{"formula": "Ba3SrSn4O8", "sg": "P1", "xc": "SevenNet-l3i5+D3(BJ) (machine-learned potential)", "bulk modulus [GPa]": 46}
{"formula": "SnPb2SeTe2", "sg": "P-3m1", "case": "(10-10)-oriented surface, film thickness 11.5 Å", "xc": "HSE06", "computed band gap [eV]": 0.67}
{"formula": "D023 TiAl3", "sg": "I4/mmm", "xc": "MEAM (force field)", "volume [Å³ per atom]": 16.4}
{"formula": "TiN", "sg": "I4/mmm", "case": "neutral vacancy on the Ti sublattice, -1% biaxial (001) strain, 32-atom supercell, N-rich conditions", "xc": "PET-OMat-S (machine-learned potential)", "defect formation energy [eV]": -0.40}
{"formula": "white tin (Sn)", "xc": "MACE-MPA-0 (machine-learned potential)", "volume [Å³ per atom]": 28.4, "experiment": "volume 27.06 Å³/atom (298 K, diffraction)"}
{"formula": "NaLi5ZnGa2", "sg": "Cm", "xc": "r2SCAN+D3(BJ)", "density of states within about 0.4 eV of the Fermi level [states/eV per atom]": 0.343}
{"formula": "zinc-blende GaP", "sg": "F-43m", "case": "substitutional Se impurity at the P site, substitution level 1/16", "xc": "PBEsol", "lattice constant a [Å]": 5.455, "mean distance from the doped site to its 4 nearest neighbours [Å]": 2.522, "change in volume per atom [%]": 1.107}
{"formula": "HfW2GeO8", "sg": "Immm", "xc": "vdW-DF-cx", "energy of formation [eV per atom]": -2.36}
{"formula": "Ag3Cu3Sn2", "sg": "Pmm2", "case": "with -0.75% equibiaxial strain parallel to (100) in the ordered crystal's frame", "xc": "LDA", "density of states within about 0.4 eV of the Fermi level [states/eV per atom]": 0.252}
{"formula": "PdNb2O3S3", "sg": "Cm", "xc": "PBE+D3(BJ)", "energy of formation [eV per atom]": -1.39}
{"formula": "ScAlO3", "sg": "R3c", "xc": "LDA", "energy of formation [eV per atom]": -3.69}
{"formula": "CrBO3", "sg": "R-3c", "xc": "PBEsol", "largest spin moment on one atom [μB]": 2.832}
{"formula": "TaNbN2", "sg": "P-6m2", "case": "(11-20)-oriented surface, film thickness 4.4 Å", "xc": "LDA", "computed band gap [eV]": 0.00}
{"formula": "Ba2SrCl6", "sg": "P-62m", "xc": "PBEsol", "elastic constant C33 [GPa]": 57.60, "elastic constant C44 [GPa]": 20.10, "highest zone-centre vibration of the computed cell [cm⁻¹]": 227.9, "energy of mixing from BaCl2 and SrCl2 in the P-62m structure [meV/atom]": -5.898, "Poisson's ratio (Hill average)": 0.307, "longitudinal speed of sound in a polycrystal [km/s]": 4.024}
{"formula": "wurtzite GaAs", "sg": "P63mc", "xc": "PBE", "computed widest gap near the Fermi level [eV]": 0.423, "computed gap between filled and empty levels [eV]": 0.423, "experiment": "GaAs (phase not stated): band gap 1.4 eV (cesiated surface)"}
{"formula": "ScTaC2", "sg": "R-3m", "case": "(11-20) surface, 9.5 Å film", "xc": "PBEsol", "density of states within about 0.2 eV of the Fermi level [states/eV per atom]": 0.287}
{"formula": "SbVC2", "sg": "R3m", "case": "ultrathin sheet, 3-layer stack", "xc": "HSE06", "computed smallest direct gap [eV]": 1.238}
{"formula": "GaAl3O6", "sg": "R3", "case": "substitutional In impurity at the Ga site, substitution level 1/4", "xc": "PBEsol", "computed widest gap near the Fermi level [eV]": 4.399, "computed gap between filled and empty levels [eV]": 4.399, "experiment": "GaAl3O6 (alloy, R-3c): band gap 7.88 eV (film, XPS energy-loss onset)"}
{"formula": "rock-salt AlN", "case": "(001)-oriented surface, film thickness 18.2 Å", "xc": "LDA", "electron affinity [eV]": 1.56, "experiment": "AlN (phase not stated): electron affinity 1.9 eV (clean surface, approximate)"}
{"formula": "Ge3SiO8", "sg": "R-3", "case": "substitutional Ga impurity at the Ge site, substitution level 1/6", "xc": "r²SCAN", "lattice constant a [Å]": 6.530, "lattice constant c [Å]": 8.224, "mean distance from the doped site to its 6 nearest neighbours [Å]": 1.998, "change in volume per atom [%]": 1.127}
{"formula": "NiPt", "case": "(100)-oriented film, film thickness ~9 Å, {111}-oriented with respect to the parent cubic axes", "xc": "LDA", "density of states within about 0.2 eV of the Fermi level [states/eV per atom]": 1.852, "spin polarisation near the Fermi level [%]": -55.17, "largest spin moment on one atom [μB]": 0.771}
{"formula": "Na2CoGaO4", "sg": "C2/m", "case": "(010)-oriented surface, film thickness 7.3 Å", "xc": "vdW-DF-cx", "electron affinity [eV]": 3.15}
{"formula": "TaV3O8", "sg": "C2/m", "xc": "PBE", "remark": "doubtful", "energy of formation [eV per atom]": -2.49}
{"formula": "rh-In2O3", "case": "(10-11)-oriented surface, film thickness 9.1 Å", "xc": "PBEsol", "surface energy [J/m²]": 1.54}
{"formula": "In4TeSeS2", "sg": "Cm", "xc": "PBE+D3(BJ)", "computed smallest direct gap [eV]": 0.485}
{"formula": "TiGe2O6", "sg": "C2", "xc": "PBE", "mean electron mass [electron masses]": 1.61}
{"formula": "Cu3TaSe4", "sg": "P-43m", "xc": "PBEsol", "energy of formation [eV per atom]": -0.48}
{"formula": "Cs2SnBr2ClI3", "sg": "Fmm2", "xc": "PBE", "remark": "doubtful", "mean electronic relative permittivity": 3.675, "long-wavelength refractive index (mean over directions)": 1.917}
{"formula": "In2SbAs", "sg": "P-4m2", "case": "(100)-oriented surface, film thickness 20.4 Å", "xc": "PBE", "ionization potential [eV]": 4.56}
{"formula": "Hf3TiC4", "sg": "P4/mmm", "xc": "PET-MAD-S 1.6 (machine-learned potential)", "shear modulus (Hill average) [GPa]": 176.6, "Young's modulus (Hill average) [GPa]": 418.0, "elastic constant C11 [GPa]": 452.1, "elastic constant C12 [GPa]": 123.7, "elastic constant C13 [GPa]": 85.97, "elastic constant C33 [GPa]": 487.4}
{"formula": "CsI", "sg": "Fm-3m", "case": "(110)-oriented surface, film thickness 11.1 Å", "xc": "HSE06@PBE", "electron affinity [eV]": 1.49, "experiment": "CsI (Pm-3m): electron affinity 0.1 eV"}
{"formula": "Hf3VSe8", "sg": "C2/m", "case": "ultrathin sheet, 1L nanosheet", "xc": "PBE+D3(BJ)", "remark": "doubtful", "density of states within about 0.2 eV of the Fermi level [states/eV per atom]": 0.495}